r2SCAN meta-GGA predicts that Hf3NbAl2C2 [P3m1] has a calculated band gap of 0.00 eV. DD-r²SCANH with spin-orbit coupling predicts that potassium tetraperoxotantalate (K3Ta(O2)4) [No. 121] has a calculated band gap of 7.94 eV. r2SCAN meta-GGA predicts that NaNb3O6 (101) [No. 71] has a work function Φ of 3.60 eV. r²SCAN, from the Fermi surface gives Cu2HfIn [No. 225] a direction-averaged plasma frequency of 5.65 eV. AMSET without the carriers' screening of phonons (r²SCAN's bands fitted to HSE06's, with spin-orbit coupling) gives Be2Sn2As3P [No. 5] an electron mobility at 600 K (AMSET) of 141 cm2/V·s, an AMSET-calculated power factor (PF) at 600 K, maximised over electron concentration of 37.7 μW/(cm K²), an AMSET thermopower at n = 10¹⁹ cm⁻³ and T = 600 K of -346 μV/K, a maximum n-type thermoelectric figure of merit at 600 K for an assumed κ_L of 1.02, a μ_e (AMSET, 600 K, second-best axis) of 194 cm2/V·s and an inverse electron lifetime due to polar phonons in the impurity-free crystal at 600 K of 30.1 per ps. r²SCAN+rVV10 predicts that Sr3Pd2 [I4/mmm] has a ρ_calc of 5.20 g/cm3, a signed distance to the hull of all other phases (positive above) of 81 meV per atom, a cohesive energy E_c of 3.38 eV/atom and a total density of states (TDOS) at E_F of 0.46 per eV per atom. DFT (PBEsol) gives Zr4CuP [No. 124] a bulk modulus B_0 of 132 GPa. AMSET without the carriers' screening of phonons (r²SCAN's bands fitted to HSE06's, with spin-orbit coupling) predicts that InTeS [P21] (temperature: 900, bands: hse06, carriers: electrons, doping: 19) has an AMSET thermopower at n = 10¹⁹ cm⁻³ and T = 900 K of -425 μV/K, an AMSET-calculated power factor (PF) at 900 K, maximised over electron concentration of 6.2 μW/(cm K²), a maximum n-type power factor along the best axis at 900 K (AMSET) of 8.0 μW/(cm K²), a best-to-worst-axis S²σ ratio at 900 K from AMSET, at the electron concentration that maximizes the best-axis S²σ of 1.6 and a maximum n-type thermoelectric figure of merit at 900 K for an assumed κ_L of 0.44. r²SCAN+rVV10 gives Sr4HfTi3O12 [No. 65] an average volume per atom of 12.4 A^3/atom. r2SCAN meta-GGA predicts that ScAlCO [No. 186] has a phononic thermal conductivity κ_ph parallel to the crystallographic a axis at 300 K from the BTE at the r2SCAN level of 27.77 W/m·K, a component of the lattice thermal conductivity tensor along b at 300 K (DFT-r2SCAN, BTE) of 27.77 W/m·K, a phonon thermal conductivity along the c axis at 300 K from r2SCAN Boltzmann transport calculations of 23.81 W/m·K, a phonon mean free path at which the normalized cumulative κ_L reaches 0.5 (BTE with r2SCAN, T = 300 K) of 55.6 nm, an isotopically pure average lattice thermal conductivity at 300 K (r2SCAN, BTE) of 26.47 W/m·K and a four-phonon contribution to the total scattering rate of heat-carrying phonons at 300 K (BTE, r2SCAN) of 3.3 %. r²SCAN+U predicts that ZnFeCrO4 spinel [No. 74] has a shear modulus G of 77 GPa and an E-modulus of 203 GPa. r²SCAN+U+rVV10 predicts that Ti8O13 [No. 148] has an enthalpy of formation of -3.17 eV/atom. r2SCAN meta-GGA gives Ta4CoC2 [No. 63] a bulk modulus B_0 of 268 GPa. r2SCAN meta-GGA gives SrTi4O9 [No. 59] an average volume per atom of 12.4 A^3/atom. r2SCAN meta-GGA predicts that CaCdSn [No. 189] has a calculated band gap of 0.00 eV. In the lab, Sr3Al2O6 (Pa-3) shows a band gap of 6.3 eV. HSE06 hybrid DFT gives tristrontium aluminate (Sr3Al2O6) [No. 8] a calculated lowest direct bandgap of 5.12 eV. Boltzmann equation in r²SCAN+rVV10 predicts that Sc2GeTe4 [C2/m] has a r2SCAN BTE coherent share of κ_lat at 300 K of 14.44 %, a κ_lat anisotropy (most conductive over least conductive direction) at T = 300 K in r2SCAN with a dispersion correction of 1.3, a κ_lat along the lowest-conductivity axis (T = 300 K, r2SCAN+rVV10) of 1.05 W/m·K, a mean relative phonon linewidth at 300 K (dispersion-corrected r2SCAN) of 4.2 % and a BTE-calculated mean phonon thermal conductivity κ_ph at 300 K using the r²SCAN functional of 1.17 W/m·K. r²SCAN+rVV10 gives Bi3TaO7 [No. 2] a maximum M_2 (longitudinal acoustic mode) of 11.10 10⁻¹⁵ s³/kg, a maximum n⁷p²/(ρv) for Brillouin scattering of 309.7 10⁻⁹ m² s/kg, an orientation-averaged dn/dp of 9.10 10⁻³ per GPa and a maximum stress-optic constant C of 11.18 per TPa. HSE06 hybrid DFT gives Sc2UO6 [No. 136] an average volume per atom of 12.8 A^3/atom. an independent-particle absorption spectrum (r²SCAN, shifted to HSE06's gap) gives Ba2WO5 [No. 62] a calculated blueshift of the optical absorption onset from the electronic band gap of 0.08 eV, a birefringence at 589 nm of 0.040 and an index of refraction at 589 nm of 2.11. r²SCAN+rVV10 gives Bi2Te3-type In2Te3 [R-3m] a net magnetization of 0.00 μB/atom. r2SCAN meta-GGA gives IrCuAl2 [No. 67] an ω_log (r2SCAN) of 19.7 meV and a λ⟨ω²⟩ (r2SCAN) of 140 meV². In experiments on Ba3GeO (Pnma), the band gap is 0.58 eV (orthorhombic inverse perovskite, ceramic, 300 K, diffuse reflectance). DD-r²SCANH with spin-orbit coupling predicts that inverse perovskite Ba3GeO [No. 62] has a calculated band gap of 0.68 eV. r2SCAN meta-GGA gives HfAsSe [No. 71] a phonon mean free path at which the normalized cumulative κ_L reaches 0.5 (BTE with r2SCAN, T = 300 K) of 36.7 nm and a four-phonon contribution to the total scattering rate of heat-carrying phonons at 300 K (BTE, r2SCAN) of 6.8 %. r2SCAN meta-GGA predicts that TbZnSbO [No. 129] (remark: 4f moments left out) has a net magnetization of 0.00 μB/atom. Eliashberg theory (on r²SCAN's linear response, with PBEsol's spin-orbit correction) predicts that Sr3Ag6Sn5 [No. 71] (spin-orbit: if heavy) has a r2SCAN superconducting coherence length in the clean limit, including any spin-orbit correction of 481 nm and an electron–phonon coupling constant times mean square phonon energy of 58.6 meV². PBEsol, with independent particles gives In4SbS8 [Cm] (gap: HSE06, wavelength: 193, period: 100, width: 30, height: 150) a Re(ñ) of the film at 193 nm of 1.92 and a 193 nm k value of the film of 1.86. r²SCAN+rVV10 gives AgSb2As [No. 99] a net magnetization of 0.00 μB/atom. In the lab, CaMoO4 (I41/a) shows a size of the birefringence of 0.011 (powellite, at 589 nm) and a refractive index of 1.97 (powellite, at 589 nm, single listed index). PBE0, of the electrons alone, at long wavelengths predicts that scheelite-type calcium molybdate has a Δn of 0.001 and a refractive index of 1.872. r2SCAN meta-GGA predicts that W2NiP3 [No. 12] has an average volume per atom of 14.0 A^3/atom. r2SCAN meta-GGA predicts that BiInTeO6 [No. 149] has a bulk modulus B_0 of 138 GPa. r2SCAN meta-GGA predicts that Zr4Ir2N [No. 227] has a bulk modulus B_0 of 196 GPa.